Calculated properties

Within DFT-PBEsol, CSiO4 (space group Cmmm) (remark: without LO-TO splitting) is found to have a highest optical phonon frequency at Γ of 990 cm-1.
rhombohedral GaInZnO4 (space group R3m) was studied in DFT-PBEsol (remark: without LO-TO splitting), where its highest optical phonon frequency at Γ equals 626 cm-1.
trigonal ZrSi4C5 (space group P3m1) was studied in GFN1-xTB (tight binding) (remark: without LO-TO splitting), where its highest optical phonon frequency at Γ equals 829 cm-1.
Within MEAM (force field), AlN (remark: without LO-TO splitting) is found to have a highest optical phonon frequency at Γ of 803 cm-1. Experimentally, AlN (F-43m) has a highest zone-centre phonon of 646 cm⁻¹ (film, infrared spectroscopic ellipsometry).
tetragonal Ru2TaTi (space group P4/mmm) was studied in DFT-PBE (remark: without LO-TO splitting), where its highest optical phonon frequency at Γ equals 265 cm-1.
Within PET-MAD-S 1.6 (machine-learned potential), a freestanding sheet of ZnPbTe2 (under an in-plane biaxial strain of +0.5%) (remark: without LO-TO splitting) is found to have a highest optical phonon frequency at Γ of 207 cm-1.
orthorhombic VHf11O24 (space group Pmm2) was studied in CHGNet 0.3.0 (machine-learned potential) (remark: without LO-TO splitting), where its highest optical phonon frequency at Γ equals 730 cm-1.
Within DFT-r2SCAN, B1 LiCl (uniaxial ε_[111] = +2%, ε⊥ = 0) (remark: doubtful; without LO-TO splitting) is found to have a highest optical phonon frequency at Γ of 198 cm-1. In the lab, LiCl (Fm-3m) shows a highest zone-centre phonon of 201 cm⁻¹ (film, far-infrared transmission).
trigonal SnSi3 (space group P3m1) (uniaxial strain ε = +3.6% along [1-100]) was studied in PET-MAD-S 1.6 (machine-learned potential) (remark: without LO-TO splitting), where its highest optical phonon frequency at Γ equals 464 cm-1.
Within PET-MAD-S 1.6 (machine-learned potential), VSiC2 (space group P3m1) (remark: without LO-TO splitting) is found to have a highest optical phonon frequency at Γ of 841 cm-1.
Si (space group Ia-3) (at 4.5 GPa) was studied in SCC-DFTB (tight binding) (remark: without LO-TO splitting), where its highest optical phonon frequency at Γ equals 486 cm-1. As measured, Si (diamond cubic, Fd-3m) at ambient pressure has a highest zone-centre phonon of 520 cm⁻¹ (single crystal, micro-Raman).
Within DFT-PBE, gamma''-FeN (remark: without LO-TO splitting) is found to have a highest optical phonon frequency at Γ of 626 cm-1.
Within MACE-MPA-0 (machine-learned potential), orthorhombic TiSiO4 (space group Cmmm) (remark: without LO-TO splitting) is found to have a highest optical phonon frequency at Γ of 833 cm-1.
CdTe (-1% (001) biaxial strain) was studied in DFT-PBEsol (remark: without LO-TO splitting), where its highest optical phonon frequency at Γ equals 145 cm-1. Measurements on unstrained CdTe (F-43m) find a highest zone-centre phonon of 141 cm⁻¹ (Raman scattering).
Within DFT-PBEsol, rhombohedral SnCu3CdSiO8 (space group R3m) (remark: without LO-TO splitting) is found to have a highest optical phonon frequency at Γ of 962 cm-1.
trigonal HfGeSi2S8 (space group P3m1) was studied in MACE-MPA-0 (machine-learned potential) (remark: without LO-TO splitting), where its highest optical phonon frequency at Γ equals 489 cm-1.